Simulation summary

C2LaNi in Amm2, #38 was studied in PBE0, where its lattice constant a equals 3.962 Å, its lattice constant b equals 4.530 Å and its lattice constant c equals 6.154 Å. As measured, it has a = 3.956, b = 4.563, c = 6.204 Å (on the paper's own axes).
Al2Mn3O12Si3 in Ia-3d, #230 was studied in B3LYP, where its lattice constant a equals 11.699 Å. Experimentally, Al2Mn3O12Si3 (Ia-3d) has a = 11.62 Å (291.9 K, X-ray powder diffraction at 18.7 °C).
Within SCAN, Si2Y in P6/mmm, #191 is found to have a lattice constant a of 4.044 Å and a lattice constant c of 4.017 Å. Experimentally, it has a = 3.85, c = 4.14 Å (diffraction).
Within DFT (PBE), HKO in P2_1/c, #14 is found to have a lattice constant a of 5.881 Å, a lattice constant b of 4.001 Å, a lattice constant c of 8.063 Å and a cell angle β of 113.46 degrees. Measurements on it find a = 5.947 Å (77 K, neutron powder diffraction, on the paper's own axes).
Within rev-vdW-DF2, CsO8Te3Y in R-3, #148 is found to have a lattice constant a of 7.346 Å and a lattice constant c of 29.036 Å. Experiment gives CsO8Te3Y (R-3) a = 7.377, c = 28.933 Å (298 K, diffraction).
Within LAK, monoclinic As2Zn is found to have a lattice constant a of 9.429 Å, a lattice constant b of 7.839 Å, a lattice constant c of 8.164 Å and a cell angle β of 102.44 degrees. In the lab, it shows a = 9.287, b = 7.691, c = 8.01 Å (X-ray diffraction, on the paper's own axes).
USi3 in Pm-3m was studied in revPBE+D3, where its lattice constant a equals 3.941 Å. In experiments on USi3 (Pm-3m), a = 4.04 Å (Cu3Au type).
Within r²SCAN+rVV10, diamond-cubic Ge is found to have a lattice constant a of 5.653 Å. Experimentally, it has a = 5.658 Å (cubic).
orthorhombic Sb2Se3 was studied in HSE06 hybrid DFT, where its lattice constant a equals 12.578 Å, its lattice constant b equals 3.979 Å and its lattice constant c equals 11.681 Å. Experimentally, it has a = 11.741, b = 3.962, c = 11.585 Å (orthorhombic, 40 K, Pnma setting, powder XRD, on the paper's own axes).
Hg3Se4Tl2 in C2/c, #15 was studied in MS2, where its lattice constant a equals 12.064 Å, its lattice constant b equals 6.940 Å, its lattice constant c equals 13.368 Å and its cell angle β equals 116.36 degrees.
Tl4PbTe3 in I4/mcm was studied in r2SCAN meta-GGA, where its lattice constant a equals 8.957 Å and its lattice constant c equals 13.320 Å. Experimentally, it has a = 8.849, c = 13.059 Å (diffraction).
Within r2SCAN meta-GGA, TlInP2Se6 in P-1 is found to have a lattice constant a of 6.531 Å, a lattice constant b of 7.842 Å, a lattice constant c of 12.257 Å, a cell angle α of 101.49 degrees and a cell angle γ of 111.82 degrees.
orthorhombic H2Sr was studied in DFT (PBEsol), where its lattice constant a equals 6.242 Å, its lattice constant b equals 3.809 Å and its lattice constant c equals 7.195 Å. In experiments on it, a = 6.361, b = 3.857, c = 7.303 Å (293 K, diffraction, on the paper's own axes).
Sc5Pb3 in P63/mcm was studied in rVV10, where its lattice constant a equals 8.592 Å and its lattice constant c equals 6.199 Å. As measured, it has a = 8.467, c = 6.158 Å (diffraction).
InVO4 in Cmcm was studied in vdW-DF3-opt2, where its lattice constant a equals 5.774 Å, its lattice constant b equals 8.517 Å and its lattice constant c equals 6.653 Å. In the lab, it shows a = 5.758, b = 8.53, c = 6.587 Å (powder X-ray diffraction, on the paper's own axes).
Within SCAN, vacancy-ordered double perovskite Cs2TeBr6 in Fm-3m is found to have a lattice constant a of 11.000 Å. In the lab, it shows a = 10.888 Å (diffraction).
Within revPBE+D3, BiCdO2Cl in P21/m is found to have a lattice constant a of 6.056 Å, a lattice constant b of 4.190 Å, a lattice constant c of 7.610 Å and a cell angle β of 101.49 degrees. In the lab, it shows a = 7.588, b = 4.14, c = 6.059 Å (293 K, powder X-ray diffraction, on the paper's own axes).
Within PBE+D3, BaGd2O5Zn in Pnma, #62 is found to have a lattice constant a of 12.457 Å, a lattice constant b of 5.762 Å and a lattice constant c of 7.147 Å. As measured, BaGd2O5Zn (Pnma) has a = 12.494, b = 5.774, c = 7.157 Å (diffraction, on the paper's own axes).
Within r2SCAN meta-GGA, MnIrSn in F-43m is found to have a lattice constant a of 6.141 Å. When it is measured, a = 6.182 Å (diffraction).
rutile GeO2 in P42/mnm was studied in DFT (PBE), where its lattice constant a equals 4.487 Å and its lattice constant c equals 2.905 Å. In the lab, it shows a = 4.396, c = 2.863 Å (tetragonal).
Within PBE0, scheelite F4GdLi is found to have a lattice constant a of 5.229 Å and a lattice constant c of 10.995 Å.
GdO4V in I4_1/amd, #141 was studied in PBE+D3, where its lattice constant a equals 7.217 Å and its lattice constant c equals 6.348 Å. When it is measured, a = 7.211, c = 6.35 Å (zircon type, X-ray diffraction).
Within DFT (PBEsol), Cs4GeP4Se12 in Pca2_1, #29 (remark: it relaxed far from the starting structure) is found to have a lattice constant a of 14.713 Å, a lattice constant b of 7.415 Å and a lattice constant c of 24.510 Å. When it is measured, a = 14.327, b = 7.62, c = 24.63 Å (293 K, diffraction, on the paper's own axes).
Within BEEF-vdW, CaWO4 in I41/a is found to have a lattice constant a of 5.331 Å and a lattice constant c of 11.627 Å. Experimentally, it has a = 5.243, c = 11.374 Å (scheelite).
L12 ScAl3 in Pm-3m was studied in optB88-vdW, where its lattice constant a equals 4.102 Å. When it is measured, a = 4.1 Å (Cu3Au type).
Within revPBE+D3, paraelectric ISSb in Pnma, #62 is found to have a lattice constant a of 8.305 Å, a lattice constant b of 4.046 Å and a lattice constant c of 9.915 Å. As measured, it has a = 8.49, b = 4.16, c = 10.1 Å (diffraction, on the paper's own axes).
Within DFT (PBE), B6Yb in Pm-3m, #221 is found to have a lattice constant a of 4.121 Å. In experiments on B6Yb (Pm-3m), a = 4.143 Å (CaB6 type).
delafossite CuFeO2 was studied in LAK, where its lattice constant a equals 3.078 Å and its lattice constant c equals 17.254 Å. Experiment gives it a = 3.034, c = 17.169 Å (powder, X-ray diffraction).
hexagonal ReB2 in P63/mmc was studied in BEEF-vdW, where its lattice constant a equals 2.910 Å and its lattice constant c equals 7.505 Å. When it is measured, a = 2.9, c = 7.478 Å (hexagonal, powder).
Within vdW-DF2, AlC3Ta4 in P6_3/mmc, #194 is found to have a lattice constant a of 3.152 Å and a lattice constant c of 25.079 Å. In the lab, it shows a = 3.11, c = 24.12 Å (α (413 MAX phase)).
Within DFT (PBEsol), Heusler Co2SnTi is found to have a lattice constant a of 6.006 Å. Experimentally, Co2SnTi (Fm-3m) has a = 6.067 Å (diffraction).
Within LAK, BiITe in P3m1, #156 is found to have a lattice constant a of 4.507 Å and a lattice constant c of 7.207 Å. In the lab, it shows a = 4.31, c = 6.83 Å (CdI2 type (C6)).